When YNbSe2Te2 in P-6m2 (at 4 GPa) is calculated with r2SCAN+D3(BJ), the cell volume per atom is 25.2 Å³ per atom.
When tetragonal BaSrTi2O6 in I4mm ((100) biaxial strain, ε = -1%) is calculated with PET-OMat-S (machine-learned potential), the cell volume per atom is 12.7 Å³ per atom.
We ran PET-OMAD-S (machine-learned potential) on monoclinic SiSe2 in C2 ((001) biaxial strain, ε = +1%) and found that its cell volume per atom is 31.0 Å³ per atom. Experiment gives unstrained SiSe2 (Ibam) a volume of 28.25 Å³/atom (diffraction).
We ran SevenNet-l3i5 (machine-learned potential) on orthorhombic V3Mn3Sn2 in Amm2 and found that its cell volume per atom is 14.6 Å³ per atom.
We ran PET-OMAD-S (machine-learned potential) on trigonal NiCuAl in P3m1 ((10-10) biaxial strain, ε = +3.6%) and found that its cell volume per atom is 12.5 Å³ per atom.
We ran DFT-PBE on CuPt-ordered GaAlAs2 and found that its cell volume per atom is 23.6 Å³ per atom.
We ran DFT-PBEsol on rhombohedral Na2NbNO6 in R32 (pressurized to 10 GPa) and found that its cell volume per atom is 11.3 Å³ per atom.
We ran EAM (force field) on AuBe5-type ZrNi5 ((111) biaxial strain, ε = -2.4%) and found that its cell volume per atom is 11.8 Å³ per atom.
When SiC in P63mc is calculated with non-SCC DFTB (tight binding), the cell volume per atom is 10.5 Å³ per atom. Measurements on SiC (R3m) find a volume of 10.33 Å³/atom (diffraction).
When trigonal HgZnSe2 in P3m1 is calculated with Stillinger-Weber (force field), the cell volume per atom is 25.3 Å³ per atom.
When cubic SnNF in F-43m is calculated with DFT-PBEsol (remark: doubtful), the cell volume per atom is 11.9 Å³ per atom.
We ran EAM (force field) on orthorhombic CoPdNi2 in Pmm2 and found that its cell volume per atom is 12.2 Å³ per atom.
We ran PET-OMat-S (machine-learned potential) on PdCoTe2Se2 in P2/m and found that its cell volume per atom is 22.0 Å³ per atom.
When orthorhombic CuBiO2 in Immm ((010) biaxial strain, ε = -2.25%) is calculated with DFT-PBEsol, the cell volume per atom is 15.8 Å³ per atom.
We ran DFT-r2SCAN on rock-salt NbN and found that its cell volume per atom is 10.7 Å³ per atom. In the lab, it shows a volume of 10.50 Å³/atom (diffraction).
We ran PET-MAD-S 1.6 (machine-learned potential) on orthorhombic Ti2SiGe in Pmmm (pressurized to 5 GPa) and found that its cell volume per atom is 14.6 Å³ per atom.
When orthorhombic HgCdSSe in Pmm2 is calculated with DFT-r2SCAN, the cell volume per atom is 27.4 Å³ per atom.
When monoclinic Cs3Bi2 in C2/c is calculated with SevenNet-0 (machine-learned potential), the cell volume per atom is 54.4 Å³ per atom. As measured, Cs3Bi2 (C2/c) has a volume of 50.91 Å³/atom (293 K, diffraction).
When CdHgZn2S4 in P3m1 (+2% biaxial strain in the (0001) plane) is calculated with DFT-PBE, the cell volume per atom is 23.8 Å³ per atom.
When monoclinic Ni3Al4 in C2/m (-0.5% axial strain in the [001] direction) is calculated with DFT (LDA), the cell volume per atom is 13.5 Å³ per atom.
We ran DFT-r2SCAN on cristobalite-type BPO4 in I-4 and found that its cell volume per atom is 10.5 Å³ per atom. Experiment gives it a volume of 10.38 Å³/atom (diffraction).
We ran vdW-DF-C09 on alpha-SnO in P4/nmm and found that its cell volume per atom is 17.6 Å³ per atom. Experimentally, it has a volume of 17.48 Å³/atom (diffraction).
We ran SevenNet-l3i5 (machine-learned potential) on tetragonal Al2Cu in I4/mmm and found that its cell volume per atom is 14.5 Å³ per atom. As measured, Al2Cu (I4/mcm) has a volume of 14.96 Å³/atom (diffraction).
We ran DFT-PBEsol on orthorhombic Nb2CN in Cmmm and found that its cell volume per atom is 10.7 Å³ per atom.
We ran PBE+U on monoclinic BiNiO2F2 in C2/c and found that its cell volume per atom is 13.3 Å³ per atom.
We ran PBE+D3(BJ) on simple cubic Sb (initial space group R-3m) and found that its cell volume per atom is 28.7 Å³ per atom. When it is measured, the volume is 31.55 Å³/atom (diffraction).
We ran DFT-PBE on hexagonal ZrCo3B4 in P63/m and found that its cell volume per atom is 9.2 Å³ per atom.
When orthorhombic Fe2CrO4 in Imma is calculated with DFT-PBEsol, the cell volume per atom is 10.0 Å³ per atom.
We ran PET-OMAD-S (machine-learned potential) on tetragonal Ba2BiTaO6 in I4/m (+1.2% axial strain in the [001] direction) and found that its cell volume per atom is 15.6 Å³ per atom.
When monoclinic HfZrSe4 in Pc ((010) biaxial strain, ε = -1%) is calculated with PET-OMat-S (machine-learned potential), the cell volume per atom is 23.1 Å³ per atom.
We ran DFT-PBEsol on monoclinic SnGe4SSe4 in C2/m ((001) biaxial strain, ε = +1.5%) and found that its cell volume per atom is 22.4 Å³ per atom.
When hexagonal Ta6VSiC4 in P-6m2 is calculated with DFT-r2SCAN, the cell volume per atom is 13.1 Å³ per atom.